Computed values

Calculations on fcc Ag with DFT (PBEsol) yield an electron-phonon coupling constant λ of 0.122 and an electrons' mean free path at 300 K of 52.51 nm. Measurements on it find an electron–phonon coupling constant of 0.1 (point-contact (transport-like) lambda, free-electron model, point-contact spectroscopy).

With DFT (PBEsol), we obtain for NbZr2CN2 [P3m1] (remark: without LO-TO splitting) a highest zone-center phonon of 614 cm⁻¹.

Calculations on rhombohedral KNbO3 [R3m] (ε_[0001] = +1%, uniaxial) with PET-OMAD-S (machine-learned potential) yield a volume of 12.9 Å³ per atom. As measured, unstrained KNbO3 (P4mm) has a volume of 12.98 Å³/atom (diffraction).

Calculations on rock-salt PbTe with DFT (PBE) yield a theoretical smallest direct gap of 0.802 eV. When it is measured, the smallest direct gap is 0.32 eV (rocksalt, 300 K, direct).

With DFT (PBE), we obtain for Pt2Al3 [P-3m1] (+3% (0001) biaxial strain, out-of-plane dimension fixed) a theoretical band gap of 0.00 eV.

With PET-OMat-S (machine-learned potential), we obtain for Ru3Al [Immm] a volume of 13.7 Å³ per atom.

Calculations on GaBAs2 [R3m] (+2.4% biaxial strain in the (0001) plane) with r2SCAN meta-GGA yield an energy relative to the unstrained cell of 12.92 meV/atom and a mean in-plane stress, positive in tension of 4.569 GPa.

With DFT (PBEsol), we obtain for HfV2N3 [P-3m1] a volume of 9.4 Å³ per atom.